Formula & Space group & Case & Method & Remark & Result & experiment \\
\hline
B2 TiPt & - & - & r2SCAN-L & - & density of states within about 0.2 eV of the Fermi level 1.422 states/eV per atom; mean Fermi velocity 3.863 10⁵ m/s; energy relative to the Pmma structure 139.4 meV/atom & - \\
TaNi2Al5 & I4/mmm & - & DFT (r2SCAN) & - & lattice constant a 3.939 Å; lattice constant c 14.16 Å; density 6.550 g/cm³; mean distance to the nearest neighbour 2.500 Å & - \\
Ca$_2$GaTaO$_6$ & I4/m & - & WC & doubtful & electron effective mass 0.81 electron masses & - \\
FeWO$_4$Cl & Pmmn & up-up-down-down antiferromagnetic order & DFT (LDA) & - & largest spin moment on one atom 3.857 μB; energy relative to the parallel start -29.96 meV per Fe atom & - \\
NbW3Se7Te & P3m1 & +3% uniaxial strain along [1-100], other dimensions held & rVV10 & - & density of states within about 0.4 eV of the Fermi level 0.267 states/eV per atom; energy relative to the unstrained cell 8.146 meV/atom; uniaxial stress, positive in tension 3.976 GPa & - \\
Fe$_3$Al & Fm-3m & - & SCAN+rVV10 & - & magnetic moment 1.8 μB per atom & saturation moment per atom = 1.3 μB \\
Ti2InGe & P4/mmm & - & PET-OMAD-S (machine-learned potential) & - & formation energy -0.4 eV per atom & - \\
MgSb4O8 & P-1 & - & DFT (LDA) & doubtful: it includes the strain energy of another functional's geometry & formation energy -1.6 eV per atom & - \\
Ru3Ir2Co7 & P3m1 & - & BEEF-vdW & doubtful: it includes the strain energy of another functional's geometry & formation energy 0.1 eV per atom & - \\
KPdF$_6$ & R-3m & under uniaxial strain of -3.6% in the [1-100] direction, other dimensions fixed & DFT (r2SCAN) & - & mean distance to the nearest neighbour 1.973 Å; shortest distance from K to its first shell of neighbours 2.622 Å; longest distance from K to its first shell of neighbours 2.902 Å & - \\
La$_2$CAt$_2$ & P-3m1 & - & r2SCAN+D3(BJ) & - & hole mass (harmonic mean over directions) 1.571 m_e & - \\
Si$_4$CSn$_3$ & Cm & - & DFT (r2SCAN) & - & volume 22 Å³ per atom & - \\
In$_4$AlN$_3$As$_2$ & Cm & +2% uniaxial deformation along [010] & PET-OMat-S (machine-learned potential) & - & volume 19 Å³ per atom & - \\
Cr$_4$Al$_{11}$ & P-1 & at 12 GPa & rSCAN & doubtful: the cells may differ in a second way, such as a distortion that only some of them made, so their differences needn't come from the stated change & magnetic moment 0.1 μB per atom & - \\
C$_6$H$_6$O$_4$ & P2$_1$ & at 2 GPa & rVV10 & - & hole mass (harmonic mean over directions) 2.737 m_e & - \\
B3 MgTe & - & +1% isotropic strain within the (110) plane & HSE06@PBE & - & calculated smallest direct gap 3.113 eV & unstrained MgTe (F-43m): band gap = 3.5 eV (quoted in the Experimental column of Table 1) \\